First-principles data

Within GGA-PBE, Mn3CoSi [P213, cubic] is found to have an atomic volume of 11.4 Å³ per atom. Within r²SCAN, CsCr3OS4 [C2/m, monoclinic] is found to have an atomic volume of 21.1 Å³ per atom. Within r²SCAN, CuHgSCl [P2/m, monoclinic] is found to have a ρ_calc of 6.25 g/cm3, a decomposition energy (negative if stable) of 3 meV atom⁻¹ and an E_coh of 2.65 eV per atom. When CuHgSCl (orthorhombic) is measured, the density is 6.16 g/cm³ (295 K, calculated from X-ray cell). Li8Pb3 [R-3m, rhombohedral] was studied in r²SCAN, where its ρ_calc equals 5.41 g/cm3, its decomposition energy (negative if stable) equals -2 meV atom⁻¹, its E_coh equals 2.31 eV per atom and its DOS at the Fermi level equals 0.19 per eV per atom. Within HSE06+D3, PdPtBr4 [P-1, triclinic] is found to have a theoretical bandgap of 1.42 eV. Ti2NbSn [P42/mmc, tetragonal] was studied in GGA-PBE, where its ρ_calc equals 6.96 g/cm3, its decomposition energy (negative if stable) equals 19 meV atom⁻¹, its E_coh equals 5.42 eV per atom and its DOS at the Fermi level equals 1.64 per eV per atom. K3Sc3Zr2O10 [Ama2, orthorhombic] was studied in r2SCAN+rVV10, where its atomic volume equals 15.4 Å³ per atom. Li2NdGa [Fm-3m] was studied in r²SCAN, where its atomic volume equals 19.1 Å³ per atom. MgNi2Sn [Fm-3m] was studied in GGA-PBE, where its ρ_calc equals 7.33 g/cm3, its decomposition energy (negative if stable) equals -29 meV atom⁻¹, its E_coh equals 3.81 eV per atom and its DOS at the Fermi level equals 0.51 per eV per atom. MgAlF5·2H2O [Imma] was studied in r2SCAN+rVV10, where its net spin moment equals 0.00 μ_B/atom. TlSrHfTaO6 [F-43m, cubic] was studied in DD-r2SCANH with spin-orbit coupling, where its theoretical bandgap equals 3.34 eV. Within r²SCAN, CoPdSb4 [P2/m, monoclinic] is found to have a G of 48 GPa and a modulus of elasticity of 124 GPa. Within r2SCAN+rVV10, ErBi2O4I [P4/mmm, tetragonal] is found to have a ρ_calc of 8.94 g/cm3 and a decomposition energy (negative if stable) of -55 meV atom⁻¹. HfRhBi [F-43m, cubic] was studied in HSE, where its theoretical bandgap equals 0.84 eV. Within a learned potential, harmonic, on a structure that the potential relaxed and DFT didn't, alpha-gadolinium sesquisulfide is found to have a lowest Γ-point optical phonon frequency from a machine-learned potential (negative if imaginary) of 55 cm-1, an ω_max(Γ) (MLIP, no LO-TO splitting) of 346 cm-1, a lowest cell-doubling zone-boundary phonon frequency (MLIP, imaginary modes shown as negative) of 42 cm-1, a largest imaginary phonon frequency from a machine-learning potential (given as negative, 0 if none) of 0 cm-1, a highest phonon frequency from a machine-learned interatomic potential of 346 cm-1 and an average phonon frequency from a machine-learning interatomic potential of 192 cm-1. potassium tritelluride (K2Te3) [Pmmn, orthorhombic] was studied in r2SCAN+rVV10, where its atomic volume equals 38.7 Å³ per atom. When K2Te3 (Pnma) is measured, the volume is 38.32 Å³/atom (diffraction). Within GGA-PBE, Ba3CdS4 [I-43m, cubic] is found to have a ΔE_f of -1.63 eV per atom. Within RPBE, TlPb2CmTe4 [I4/mmm, tetragonal] (compare: mixture) is found to have a volume V from the Hammer–Hansen–Nørskov functional (RPBE) of 37.06 Å³ per atom, a RPBE enthalpy of formation ΔH_f at 0 K of -0.670 eV per atom and a largest atomic magnetic moment calculated with the RPBE functional of 6.74 Bohr magnetons. Within r2SCAN+U, AgNiCl4 [P1, triclinic] is found to have a ρ_calc of 3.71 g/cm3 and a decomposition energy (negative if stable) of 26 meV atom⁻¹. Na2Mn2Si2O7 [C2, monoclinic] was studied in r²SCAN, where its ΔE_f equals -2.47 eV per atom. K2Ba4Si2O9 [I4/m] was studied in r²SCAN, where its ΔE_f equals -2.88 eV per atom. Within HSE, MgO2 [Pa-3] is found to have an atomic volume of 9.4 Å³ per atom. Within r²SCAN, ReAl [P4/nmm, tetragonal] is found to have a G of 161 GPa and a modulus of elasticity of 394 GPa. neptunium dodecaboride (NpB12) [Fm-3m, cubic] was studied in r²SCAN, where its largest atom-resolved magnetic moment equals 3.06 Bohr magnetons, its saturation magnetisation μ_0M_s equals 0.40 T and its abs(P(E_F)) equals 57 %. tantalum diarsenide (TaAs2) [C2/m, monoclinic] was studied in GGA-PBE, where its G equals 96.9 GPa and its modulus of elasticity equals 234 GPa. Within an optimally tuned hybrid (PBE-based), Ca4Mg4Fe3H22 [P-43m] is found to have a theoretical energy difference ΔE_g between the smallest direct and fundamental band gaps using the optimally tuned (OT) hybrid of 0.00 eV, an optimally tuned short-range exact-exchange fraction of 7.5 % and a spatial spread of the Wannier orbital on which the hybrid functional is tuned of 1.67 Å². Within DD-RSH-CAM with spin-orbit coupling, K2PdC2 [P-3m1] is found to have a theoretical bandgap of 3.14 eV. When it is measured, the optical gap is 2.55 eV (at the absorption edge's inflection point, at an unstated temperature, by diffuse reflectance, on a powder). Within DFT-LDA, tetragonal lanthanum vanadate [I41/amd, tetragonal] (compare: elements) is found to have a theoretical Kohn–Sham gap in the local-density approximation (LDA) of 3.01 eV. When LaVO4 (monoclinic monazite, P21/c) is measured, the band gap is 3.4 eV (powder, 300 K, diffuse reflectance). VOF2 [I41] was studied in r2SCAN+U, where its theoretical minimum direct band gap equals 1.52 eV. YInSe2 [R-3m, rhombohedral] was studied in r2SCAN+rVV10, where its atomic volume equals 28.0 Å³ per atom. Sc2NbC2 [P-3m1, trigonal] was studied in r²SCAN, where its theoretical bandgap equals 0.00 eV. Within r²SCAN, Mn2OSe [P-4m2, tetragonal] is found to have a decomposition energy (negative if stable) of 43 meV atom⁻¹.